First-principles data

SCAN run on Sc₂RhZn in P4/mmm, tetragonal finished: calculated E_g = 0.00 eV
DFT-LDA run on GaAl₂PSb₂ in P3m1, trigonal finished: calculated E_g = 0.00 eV
HSE03 run on LaAgOSe in P4/nmm finished: calculated E_g = 1.98 eV
r2SCAN+rVV10 run on ZrMo₃Se₂Te₆ in P3m1, trigonal finished: calculated E_g = 0.00 eV
HSEsol run on Y₂Co₂Cu in Immm, orthorhombic finished: calculated E_g = 0.00 eV
HSEsol run on Y₂PdNiAl₄ in Amm2, orthorhombic, on the lattice of Y2PdAuAl4 finished: calculated E_g = 0.00 eV
HSE06 hybrid DFT run on Hg₃ZnS₂Te₂ in Pmm2, orthorhombic finished: calculated E_g = 0.22 eV
DFT (PBEsol) run on Y₂AgSn in Fm3̄m, cubic finished: calculated E_g = 0.00 eV
DFT (PBEsol) run on SrRu₂SiP in I4mm, tetragonal finished: calculated E_g = 0.00 eV
HISS run on HfPd6In in P4/mmm finished: calculated E_g = 0.00 eV
DFT-LDA run on Sc2Si in Cmcm, on the lattice of Y2Si finished: calculated E_g = 0.00 eV
HSE06 hybrid DFT run on Lu₂C₃N₆ in R3̄c, rhombohedral, +1.6% uniaxial strain along [1-100] finished: calculated E_g = 5.39 eV
OFR2 run on NiGa₂S₄ in C2/m, monoclinic, -3% uniaxial strain along [010] finished: calculated E_g = 0.43 eV [experiment: unstrained NiGa2S4 (trigonal layered, P-3m1): optical gap 1.5 eV (single crystal, reflectance with Kramers-Kronig analysis)]
r2SCAN meta-GGA run on Ag₂HgGeS₂Se₂ in Fmm2, orthorhombic, on the lattice of Ag2HgSnS2Se2 (remark: doubtful: the gap is so narrow that the bands may be crossed or inverted) finished: calculated E_g = 0.10 eV
HISS+SOC run on LaW₂SiGeC in P4mm, tetragonal finished: calculated E_g = 0.00 eV
HSE06 hybrid DFT run on LaFeSi₂ in C2/m, monoclinic finished: calculated E_g = 0.00 eV